Compound	Space group	Case	Theory	Remark	top zone-centre optical mode [cm^-1]	measured
fergusonite lanthanum orthoniobate	C2/c, monoclinic	(001) biaxial strain, ε∥ = +2.4%, ε⊥ = 0	r2SCAN meta-GGA	without LO-TO splitting	796	LaNbO4 (C2/c): highest zone-centre phonon 803 cm⁻¹ (at room temperature, by Raman spectroscopy, on a polycrystal)
Cs2CaTe2	Ibam	-	r2SCAN meta-GGA	without LO-TO splitting	238	-
dicopper tin trisulfide	Cc, monoclinic	under uniaxial strain of +1% in the [001] direction, other dimensions fixed	DFT (PBEsol)	without LO-TO splitting	342	-
KClF₆	R-3, rhombohedral	ε_[11-20] = +2.25%, uniaxial	r2SCAN+D3(BJ)	without LO-TO splitting	573	-
InSb₃N₂As₂	P3m1, trigonal	-	HSE12	doubtful: it relaxed to a cell whose proportions differ from the given one's by over 8%; without LO-TO splitting	577	-
Rh₂CoAl₄	R-3m, rhombohedral	-	DFT (PBEsol)	without LO-TO splitting	355	-
rhombohedral diantimony tritelluride	R-3m, rhombohedral	[1-100]–[11-20] shear strain: +1.2%	vdW-DF2	without LO-TO splitting	147	unstrained Sb2Te3 (rhombohedral, R-3m): highest zone-centre phonon 165 cm⁻¹ (Raman spectroscopy)
C54 titanium disilicide	Fddd, orthorhombic	-	HSE06 hybrid DFT	without LO-TO splitting	448	-